First-principles data

compound; space group; system; theory; remark; result; experiment
KHg₂InBr₈; P-1, no. 2; -; r²SCAN+rVV10; -; "size of the Hg NMR quadrupolar coupling CQ 315 MHz; highest Hg NQR frequency 167 MHz"; -
Ta₂Fe; P-3m1, no. 164; -; r²SCAN + spin-orbit coupling; -; "magnetocrystalline anisotropy K 0.51 MJ/m³; magneto-crystalline anisotropy energy E_MCA 0.15 meV per magnetic atom"; -
La2Pd3AuSn4; P-4m2; 197Au Mössbauer spectrum; r²SCAN; -; "gold quadrupole splitting Δ -0.72 mm/s; principal EFG component Vzz at the Au site -6.77 ×10²¹ V/m²; Au quadrupolar asymmetry parameter ηQ 0.00"; -
Cs₂NiMnS₄; Fddd, no. 70; -; r²SCAN + spin-orbit coupling; -; "μ_orb of Mn (spins ∥ b) 0.003 Bohr magnetons; orbital moment of Mn for c-axis magnetisation 0.003 Bohr magnetons"; -
KEuHgBi; F-43m, no. 216; -; r²SCAN+U; -; Curie–Weiss θ -22 K; -
CaAgAu; Imm2, no. 44; -; r²SCAN; -; "principal EFG component Vzz at the Au site 15.7 ×10²¹ V/m²; Au quadrupolar asymmetry parameter ηQ 0.25; size of the Au NMR quadrupolar coupling CQ 207 MHz; highest Au NQR frequency 105 MHz"; -
RhPt₂; I4/mmm, no. 139; -; r²SCAN; -; "average spin moment ms per Rh site including the moments it induces 1.11 Bohr magnetons; average spin moment ms per Pt site including the moments it induces 0.40 Bohr magnetons"; -
TaS3; P21/m; -; r²SCAN + spin-orbit coupling; The undoped crystal's own electrons and holes change the coefficient by 10 μV/K or more up to 10¹⁹ per cm³ at 300 K, up to 10²⁰ at 600 K and up to 10²⁰ at 900 K, and the second set's often at heavier doping and lower temperature too. Those values, of which some even have their sign reversed, hang on the gap, and on giving electrons and holes the same relaxation time. r2SCAN usually makes a gap too narrow. HSE06 gives these bands a gap of 0.49 eV; "300 K thermoelectric power (TEP) without doping 11 μV K⁻¹; 900 K thermoelectric power (TEP) without doping -14 μV K⁻¹"; -
MnNi3; Pmmn; -; r²SCAN + spin-orbit coupling; -; "orbital moment of Mn for c-axis magnetisation 0.015 Bohr magnetons; Mn orbital moment for magnetization along the a axis 0.014 Bohr magnetons"; -
La2O2Se; P-3m1; V on La's site; r²SCAN with HSE06 band edges; -; "zero-phonon transition energy for hole capture by the q = 0 defect 1.72 eV; relaxation energy for hole capture in charge state 0 0.98 eV; average phonon energy for hole capture in charge state 0 55 meV; lower-bound Huang-Rhys factor for capture of a hole by the defect with charge 0 18.0; classical energy barrier for hole capture by multiphonon emission at charge 0 0.14 eV; peak emission energy Eem for hole capture at charge 0 (if radiative) 0.74 eV"; -
M'-lutetium tantalate; P2/c, no. 13; point defect Mn_Ta, growth conditions most conducive to defect formation; r²SCAN with HSE06 band edges; further charges may be stable; E_f(q = +1, EF = E_VBM) 0.66 eV; -
LuAl₃C₃; P6₃/mmc, no. 194; hole transport; HSE06 + spin-orbit coupling; -; "highest power factor normalised by the relaxation time at room temperature with a Seebeck coefficient of magnitude no less than 100 microvolts per K 4.3 ×10¹⁰ W/(m K² s); highest power factor normalised by the relaxation time at 600 K with a Seebeck coefficient of magnitude no less than 100 microvolts per K 12 ×10¹⁰ W/(m K² s); highest power factor normalised by the relaxation time at 900 K with a Seebeck coefficient of magnitude no less than 100 microvolts per K 27 ×10¹⁰ W/(m K² s)"; -
P63/mmc Hf3Al3C5(0001) on I41md NbAs(001); -; -; r²SCAN+rVV10; the work of separation and contact potential missed their lab checks; "interfacial work of separation 1.89 J/m^2; contact potential Vc -1.66 eV"; -
In₆Sn₂Bi; C2/c, no. 15; -; r²SCAN; -; ΔE_hull 77 meV/atom; -
Ti2IrZn; P4/mmm; -; r²SCAN; -; "principal EFG component Vzz at the Ir site 16.0 ×10²¹ V/m²; Ir quadrupolar asymmetry parameter ηQ 0.00"; -
Zr₃Tc₂Au; P4/mmm, no. 123; -; r²SCAN; -; "size of the Au NMR quadrupolar coupling CQ 248 MHz; highest Au NQR frequency 124 MHz"; -
RbTcCl6; R-3m; -; r²SCAN; -; "magnon stiffness constant D 424 meV Å²; exchange constant A 1.6 pJ/m"; -
VTe₄; P4/mcc, no. 124; -; r²SCAN + spin-orbit coupling; -; "magnetocrystalline anisotropy K 0.21 MJ/m³; magneto-crystalline anisotropy energy E_MCA 0.19 meV per magnetic atom"; -
SmRh2; Fd-3m; -; r²SCAN0; -; ΔEf -0.9 eV/atom; formation enthalpy -197 kJ/mol (by direct synthesis calorimetry)
Pd₂PtTe₂; Ibam, no. 72; -; r²SCAN; -; "principal EFG component Vzz at the Pt site -8.67 ×10²¹ V/m²; Pt quadrupolar asymmetry parameter ηQ 0.86"; -
In0.125Al0.3125Ga0.5625N/In0.375Al0.625N on ZnO(0001); -; -; HSE06 + spin-orbit coupling; this method failed a lab check: barrier for holes; valence band offset of the first layer with respect to the second layer 0.095 eV; -
Au₂ZnGa₈; C2/m, no. 12; -; r²SCAN; -; "principal EFG component Vzz at the Au site 15.7 ×10²¹ V/m²; Au quadrupolar asymmetry parameter ηQ 0.96; size of the Au NMR quadrupolar coupling CQ 207 MHz; highest Au NQR frequency 119 MHz"; -
NiCoTe₆; R-3, no. 148; -; r²SCAN; -; elastic tensor component C44 14.6 GPa; -
DyIr₃B₂; P6/mmm, no. 191; -; r²SCAN; -; "size of the B NMR quadrupolar coupling CQ 0.304 MHz; highest B NQR frequency 0.152 MHz"; -
PKU-5 (Al4B6O15); -; Ni on Al's site, site 3a at 0 0 0, in the growth that favours it most; r²SCAN with HSE06 band edges; -; "E_f(q = +1, EF = E_VBM) -0.65 eV; E_f(q = 0, EF = E_VBM) 0.88 eV"; -
Sr₂Au₃Ga₆; P-62m, no. 189; -; r²SCAN; -; "principal EFG component Vzz at the Au site -10.9 ×10²¹ V/m²; Au quadrupolar asymmetry parameter ηQ 0.50"; -
ZrPtIn2; Cmcm; -; r²SCAN; -; "principal EFG component Vzz at the Pt site 13.8 ×10²¹ V/m²; Pt quadrupolar asymmetry parameter ηQ 0.62"; -
RbPt₄O₈; R-3m, no. 166; -; HSE06; -; maximum absolute local magnetic moment on Pt (atomic-sphere integration) 0.44 Bohr magnetons; -
MgCuAu₂; P4/mmm, no. 123; Au-197 Moessbauer spectrometry; r²SCAN; -; "gold quadrupole splitting Δ -0.60 mm/s; principal EFG component Vzz at the Au site -5.68 ×10²¹ V/m²; Au quadrupolar asymmetry parameter ηQ 0.00"; -
RbAu₂In₂; C2/m, no. 12; Au-197 Moessbauer spectrometry; r²SCAN; -; "gold quadrupole splitting Δ 2.87 mm/s; principal EFG component Vzz at the Au site 27.1 ×10²¹ V/m²; Au quadrupolar asymmetry parameter ηQ 0.05"; -
rhombohedral LaAlO3; R-3c; Ca on La's site next to N on O's site; HSE06; "Ca_La–N_O(+6) may not be converged; shallow levels aren't counted"; most positive stable net charge 6 e; -
Mg₃Pd₄Au; Pmmm, no. 47; -; r²SCAN; -; "principal EFG component Vzz at the Au site 8.23 ×10²¹ V/m²; Au quadrupolar asymmetry parameter ηQ 0.48; size of the Au NMR quadrupolar coupling CQ 109 MHz; highest Au NQR frequency 56.5 MHz"; -